Simulation summary

1. β1-trinickel silicide, -2.4% strain applied along the [110] axis: GFN1-xTB (tight binding) average volume per atom 12.5 Å³/atom
2. Ga2AlP2Sb (space group I-4m2): LDA average volume per atom 22.3 Å³/atom
3. tantalum niobium phosphide (Ta3NbP4) (space group No. 5): PBEsol average volume per atom 15.5 Å³/atom
4. TaW (space group P4/nmm), 2 + 2 superlattice: PBEsol average volume per atom 16.5 Å³/atom
5. gallium(III) antimonide, -0.75% biaxial strain parallel to (110): LAK average volume per atom 30.3 Å³/atom
6. hexagonal molybdenum monophosphide, at p = 6 GPa: PBE average volume per atom 14.2 Å³/atom; vs experiment: MoP (P-6m2) at ambient pressure: volume 14.35 Å³/atom (diffraction)
7. alpha-rhombohedral elemental boron, at p = 2.5 GPa: PBE+D3 average volume per atom 7.1 Å³/atom; vs experiment: B (R-3m) at ambient pressure: volume 7.32 Å³/atom (diffraction)
8. hcp scandium (space group No. 194): r2SCAN average volume per atom 24.9 Å³/atom; vs experiment: volume 25.00 Å³/atom (diffraction)
9. gallium(III) arsenide, +4.5% biaxial strain parallel to (001): PBEsol average volume per atom 23.7 Å³/atom; vs experiment: unstrained GaAs (F-43m): volume 22.59 Å³/atom (diffraction)
10. titanium molybdenum carbide (TiMoC) (space group No. 156): PBE average volume per atom 12.7 Å³/atom
11. potassium metal (space group No. 229), at p = 4 GPa: PBEsol average volume per atom 44.8 Å³/atom; vs experiment: K (Im-3m) at ambient pressure: volume 71.77 Å³/atom (66 K, diffraction)
12. barium magnesium arsenide (BaMg2As2) (space group No. 12): LDA average volume per atom 25.7 Å³/atom
13. potassium lithium telluride (KLiTe) (space group No. 129), +2% strain applied along the [001] axis: PBEsol average volume per atom 29.3 Å³/atom; vs experiment: unstrained KLiTe (P4/nmm): volume 30.12 Å³/atom (diffraction)
14. AlTi2N MAX phase: r2SCAN average volume per atom 13.1 Å³/atom
15. hexagonal close-packed yttrium: PBE+rVV10L average volume per atom 32.3 Å³/atom; vs experiment: volume 33.01 Å³/atom (diffraction)
16. rock-salt hafnium monocarbide: r2SCAN average volume per atom 12.5 Å³/atom
17. rock-salt cadmium(II) oxide, at p = 2 GPa: r2SCAN average volume per atom 12.9 Å³/atom; vs experiment: CdO (Fm-3m) at ambient pressure: volume 12.95 Å³/atom (diffraction)
18. blue gold (In2Au): MS2 average volume per atom 23.1 Å³/atom; vs experiment: volume 22.91 Å³/atom (diffraction)
19. AgAl3 intermetallic (space group No. 65): PBEsol average volume per atom 16.3 Å³/atom
20. zinc-blende AlP (space group F-43m), -1% uniaxial strain along [001]: GFN1-xTB (tight binding) average volume per atom 21.4 Å³/atom
21. cassiterite (stannic oxide), +1.5% biaxial strain parallel to (001): PBE average volume per atom 12.8 Å³/atom; vs experiment: unstrained SnO2 (P42/mnm): volume 11.97 Å³/atom (diffraction)
22. sodium yttrium sulfide (space group No. 166): SCAN average volume per atom 22.4 Å³/atom; vs experiment: volume 22.49 Å³/atom (302 K, diffraction)
23. NaMgAs (space group P4/nmm): LDA average volume per atom 21.8 Å³/atom; vs experiment: volume 23.26 Å³/atom (diffraction)
24. palladium, at p = 8 GPa: PBEsol average volume per atom 14.0 Å³/atom; vs experiment: Pd (Fm-3m) at ambient pressure: volume 14.75 Å³/atom (diffraction)
25. Rh (space group Fm-3m): BLYP average volume per atom 14.9 Å³/atom; vs experiment: volume 13.75 Å³/atom (diffraction)
26. delta-TiH2 (space group Fm-3m): PBEsol average volume per atom 7.0 Å³/atom; vs experiment: volume 7.25 Å³/atom (diffraction)
27. Cd4TeS3 (space group No. 215): LDA average volume per atom 25.8 Å³/atom
28. α-aluminum trifluoride: PBEsol average volume per atom 11.0 Å³/atom; vs experiment: volume 10.90 Å³/atom (diffraction)
29. zinc cadmium sulfide (ZnCdS2) (space group No. 115): Stillinger-Weber (force field) average volume per atom 22.2 Å³/atom
30. ruthenium niobium nitride (RuNbN2) (space group No. 164): r2SCAN average volume per atom 10.6 Å³/atom
31. BeZnSe2 (space group R3m), +0.5% biaxial strain in the (0001) plane: WC average volume per atom 19.8 Å³/atom
32. Mg3ZnO4 (space group Pm-3m): PBEsol average volume per atom 9.5 Å³/atom